Simulation summary

Crystal, Space group, Case, Functional, Remark, Result, experimental value
Ag10Cu5Fe, P4mm, middle pair, LDA, doubtful: it includes the strain energy of another functional's geometry, interaction energy of the pair (negative for attraction) -0.106 eV, -
Co2Fe5NiPt2 (110) surface, P4mm, 5.7 Å film, r2SCAN+rVV10, doubtful, density of states within about 0.2 eV of the Fermi level 0.551 states/eV per atom; spin polarisation near the Fermi level -56.80 %, -
Al4As6Ga3Sb, Imm2, "neutral aluminum self-interstitial, 28-atom cell, from the pure elements", PBEsol, -, defect formation energy 2.38 eV, -
Heusler Co2GeMn, -, -, PBEsol, -, density of states within about 0.4 eV of the Fermi level 0.401 states/eV per atom; spin polarisation near the Fermi level 62.67 %; largest spin moment on one atom 2.984 μB, "ordered moment = 3.25 μB (for Mn, XMCD)"
HfIn3Sc2 (110) surface, P4/mmm, 8.9 Å film, r2SCAN, -, mean distance to the nearest neighbour 3.079 Å; distance between the film's outermost nuclei 6.927 Å; shortest distance between two atoms 3.003 Å, -
wurtzite boron phosphide, -, -, HSE12, -, calculated widest gap near the Fermi level 1.925 eV; calculated gap between filled and empty levels 1.925 eV, BP (F-43m): band gap = 2.0 eV (298 K)
Co2La6Rh (10-10) surface, P-31m, 12.1 Å film, r2SCAN, -, surface energy 0.92 J/m², -
AuMgSr (001) surface, Pnma, 4.5 Å film, MS1, -, density of states within about 0.2 eV of the Fermi level 0.597 states/eV per atom, -
Rb2CdSn, Cmcm, -, PBEsol, -, volume 40.2 Å³ per atom, -
HfPtSe3Te, Cm, "freestanding sheet, 2 layers", HISS, doubtful, ionization potential 4.97 eV, -
Ti3Ga, Pmmn, -, HSE06, -, calculated band gap 0.00 eV, -
CS2SeY4, P2/m, "substitutional boron impurity at the sulfur site (site 2 of 2), 1 in 8", optPBE-vdW, -, density of states within about 0.4 eV of the Fermi level 0.275 states/eV per atom, -
scandium antimonide, P63/mmc, "neutral antimony vacancy (site 1 of 2), 32-atom cell, Sb-rich", PBEsol, -, defect formation energy 3.25 eV, -
Pb2SeSrTe2, C2/m, -, LDA, doubtful: it includes the strain energy of another functional's geometry, energy of formation -0.87 eV per atom, -
alpha-quartz germania (10-11) surface, P3121, 10.3 Å film, r2SCAN, -, surface energy 1.47 J/m², -
Al2B5N7, R3m, "substitutional carbon impurity at the nitrogen site (site 4 of 7), 14.3% C", r2SCAN, -, lattice constant a 2.726 Å; lattice constant c 47.69 Å; mean distance from the doped site to its 3 nearest neighbours 1.710 Å; change in volume per atom 2.109 %, -